First-principles data

We ran rev-vdW-DF2 on pyrophanite (MnTiO3) (R-3) and found that its spin magnetic moment of Mn is 3.87 Bohr magnetons. In experiments on it, the ordered moment is 4.55 μB (trigonal, for Mn, 4.2 K).
We ran MS2 on MnV2O4 (Fd-3m) and found that its spin magnetic moment of Mn is 3.85 Bohr magnetons and its spin magnetic moment of V is 1.51 Bohr magnetons. When it is measured, the ordered moment is 4.2 μB (for Mn, roughly, at 5 K, by neutron diffraction, on a powder) and the ordered moment is 1.3 μB (for V, roughly, at 5 K, by neutron diffraction, on a powder).
When L12 IrMn3 is calculated with revPBE+D3, the spin magnetic moment of Mn is 2.56 Bohr magnetons. In experiments on it, the ordered moment is 2.6 μB (L12 (AuCu3 type), for Mn).
When MnBr2 (P-3m1) is calculated with revPBE (remark: it relaxed far from the starting structure), the spin magnetic moment of Mn is 4.45 Bohr magnetons. When MnBr2 (P-3m1) is measured, the ordered moment is 5 μB (CdI2 type, for Mn).
When rock-salt MnO (Fm-3m) is calculated with r2SCAN, the spin magnetic moment of Mn is 4.17 Bohr magnetons. Experiment gives MnO (Fm-3m) an ordered moment of 5 μB (for Mn, neutron diffraction).
When beta-MnB is calculated with rVV10, the spin magnetic moment of Mn is 1.71 Bohr magnetons.
We ran HSE06+D3 on full-Heusler MnRu2Si and found that its spin magnetic moment of Mn is 3.62 Bohr magnetons.
When Mn2ZnO4 (I4_1/amd, No. 141) is calculated with revTPSS, the spin magnetic moment of Mn is 3.13 Bohr magnetons.
When half-Heusler SnIrMn is calculated with PBE0, the spin magnetic moment of Mn is 4.19 Bohr magnetons.
We ran BLYP on hauerite (MnS2) (Pa-3, No. 205) and found that its spin magnetic moment of Mn is 4.09 Bohr magnetons. Experimentally, it has an ordered moment of 5 μB (pyrite, for Mn).
When chalcopyrite MnGeAs2 is calculated with optB86b-vdW, the spin magnetic moment of Mn is 3.67 Bohr magnetons.
When Sm2Mn3Sb4S12 (C2/m) is calculated with LAK (remark: 4f moments left out), the spin magnetic moment of Mn is 4.33 Bohr magnetons.
When MnTbO3 (Pnma, No. 62) is calculated with r2SCAN (remark: 4f moments left out), the spin magnetic moment of Mn is 3.23 Bohr magnetons. In experiments on it, the ordered moment is 3.9 μB (single crystal, for Mn, 15 K, neutron diffraction).
When Al2Mn3Si3O12 (Ia-3d, No. 230) is calculated with SCAN, the spin magnetic moment of Mn is 4.32 Bohr magnetons.
When hexagonal Mn5Si3 is calculated with r²SCAN+D4, the spin magnetic moment of Mn is 3.23 Bohr magnetons. As measured, it has an ordered moment of 2.3 μB (for Mn, the largest of the sites' moments).
When β-MnS (F-43m, No. 216) is calculated with PBE0, the spin magnetic moment of Mn is 4.30 Bohr magnetons. Experiment gives MnS (F-43m) an ordered moment of 5 μB (β, for Mn, 4.7 K).
When perovskite MnRbF3 is calculated with PBE+D3, the spin magnetic moment of Mn is 4.16 Bohr magnetons.
When MnNa2Ge2Se6 (I4/mcm, No. 140) is calculated with r²SCAN0, the spin magnetic moment of Mn is 4.48 Bohr magnetons.
When NiMn (P4/mmm, No. 123) is calculated with r²SCANh, the spin magnetic moment of Mn is 3.93 Bohr magnetons and the spin magnetic moment of Ni is 1.13 Bohr magnetons. In experiments on NiMn (L1_0, P4/mmm), the ordered moment is 3.8 μB (for Mn).
We ran r²SCAN+D3 on Ga4Mn (Im-3m, No. 229) and found that its spin magnetic moment of Mn is 1.83 Bohr magnetons. Measurements on Ga4Mn (Im-3m) find an ordered moment of 0.8 μB (cubic PtHg4 type, for Mn, 1.5 K, neutron powder diffraction).
We ran r²SCAN0 on crednerite MnCuO2 and found that its spin magnetic moment of Mn is 3.36 Bohr magnetons. As measured, it has an ordered moment of 3.03 μB (for Mn, roughly, at 4 K, by neutron diffraction, on a powder).
When MnB4 (P2_1/c, No. 14) is calculated with SCAN, the spin magnetic moment of Mn is 0.31 Bohr magnetons.
We ran revPBE+D3 on AlB2-type MnB2 and found that its spin magnetic moment of Mn is 2.13 Bohr magnetons. When it is measured, the ordered moment is 2.6 μB (for Mn, 77 K).
We ran vdW-DF2 on scacchite (MnCl2) and found that its spin magnetic moment of Mn is 4.39 Bohr magnetons.
We ran r2SCAN on hexagonal MnLuO3 (P6_3cm, No. 185) and found that its spin magnetic moment of Mn is 3.17 Bohr magnetons. In experiments on it, the ordered moment is 3.3 μB (for Mn, 10 K, neutron powder diffraction).
When h-MnYO3 (P6_3cm, No. 185) is calculated with B3LYP, the spin magnetic moment of Mn is 3.22 Bohr magnetons. Experimentally, it has an ordered moment of 3.3 μB (hexagonal, for Mn, 10 K, neutron powder diffraction).
When rhodochrosite (MnCO3) is calculated with r²SCAN0, the spin magnetic moment of Mn is 4.34 Bohr magnetons. Measurements on it find an ordered moment of 5 μB (calcite, for Mn).
When MnNb2O6 (Pbcn) is calculated with revPBE+D3 (remark: D3 may have made this false), the spin magnetic moment of Mn is 4.00 Bohr magnetons.
We ran r²SCAN+rVV10 on thortveitite-type Mn2P2O7 (C2/m) and found that its spin magnetic moment of Mn is 4.20 Bohr magnetons.
We ran vdW-DF-cx on Heusler Mn2VAl (Fm-3m) and found that its spin magnetic moment of Mn is 1.32 Bohr magnetons and its spin magnetic moment of V is 0.65 Bohr magnetons. When it is measured, the ordered moment is 1.5 μB (for Mn, give or take 0.3, by neutron diffraction) and the ordered moment is 0.9 μB (for V, by neutron diffraction).
When Bi2MnTe4 (R-3m) is calculated with r²SCANh, the spin magnetic moment of Mn is 4.58 Bohr magnetons. In the lab, Bi2MnTe4 (R-3m) shows an ordered moment of 4.04 μB (for Mn, 10 K, neutron powder diffraction).
We ran PBE+U on wolframite-type MnMoO4 (P2/c) and found that its spin magnetic moment of Mn is 4.17 Bohr magnetons.